Calculated properties

- AuCuIn2 (P-6m2): DFT (r2SCAN) near-Fermi-level density of states (DOS, window half-width ≈ 0.2 eV) 0.376 states/eV per atom
- Sr3TiFe2O9 (P4/mmm), uniaxially strained by +1.6% along [110], zero transverse strain: DFT (PBEsol) near-Fermi-level density of states (DOS, window half-width ≈ 0.4 eV) 0.208 states/eV per atom, spin polarization near EF -32.68 %, largest atomic spin magnetic moment 2.688 μB, ΔE vs. the undeformed cell 2.570 meV/atom, uniaxial stress σ (positive in tension) 4.913 GPa
- TiCr2AlC2 (P63/mmc), at 5 GPa: DFT (PBEsol) near-Fermi-level density of states (DOS, window half-width ≈ 0.4 eV) 0.697 states/eV per atom, spin polarization near EF 6.39 %, largest atomic spin magnetic moment 0.345 μB
- Mg2AgH5 (Cmcm): r2SCAN+D3(BJ) electron effective mass 0.62 mₑ
- HgZnSeTe (Pmn21): Stillinger-Weber (force field) G_Hill 21.31 GPa, VRH Young's modulus 56.90 GPa, νH 0.335, polycrystalline longitudinal sound velocity 3.488 km/s, transverse acoustic velocity vT in polycrystalline form 1.738 km/s, Debye temperature ΘD from the average sound velocity 191.6 K
- Co2Rh5Pt (I4/mmm): PET-OMat-S (machine-learned potential) volume per atom 13.6 Å³/atom
- Rh5TlAl4 (P4/mmm): DFT (PBEsol) B0 187 GPa
- delafossite CuGaO2, applied [1-100]–[0001] shear of +1.12%: B3LYP calculated E_gap 2.85 eV; vs experiment: unstrained CuGaO2 (R-3m): band gap 2.55 eV (powder, optical absorption)
- Ba4Bi2S (I4/mmm): MACE-MPA-0+D3(BJ) (machine-learned potential) B0 27 GPa
- LaLuMn2Al6 (Fm-3m): MACE-MPA-0 (machine-learned potential) polycrystalline longitudinal sound velocity 5.535 km/s, transverse acoustic velocity vT in polycrystalline form 3.166 km/s, Debye temperature ΘD from the average sound velocity 391.9 K
- SrAg2 (P6/mmm): HSE03 volume per atom 27.6 Å³/atom; vs experiment: SrAg2 (Imma): volume 25.57 Å³/atom (diffraction)
- A15 V3Pd: PET-OMat-S (machine-learned potential) polycrystalline longitudinal sound velocity 5.995 km/s, transverse acoustic velocity vT in polycrystalline form 3.025 km/s, Debye temperature ΘD from the average sound velocity 420.5 K
- BaAg2IrF8 (P2/m), +4.5% isotropic strain within the (100) plane: DFT (PBEsol) near-Fermi-level density of states (DOS, window half-width ≈ 0.4 eV) 0.426 states/eV per atom, spin polarization near EF -49.74 %, largest atomic spin magnetic moment 0.450 μB, ΔE vs. the undeformed cell 14.80 meV/atom, average in-plane normal stress (+ tensile, − compressive) 3.327 GPa
- CoPd2 (Immm): PBEsol+SOC magnetic moment 0.88 μ_B/atom
- HfPt2SSe5 (Cm): DFT-LDA (remark: doubtful: it includes the strain energy of another functional's geometry) E_f -0.68 eV/atom
- wolframite-type NiMoO4 (P2/c): DFT-LDA magnetic moment 0.33 μ_B/atom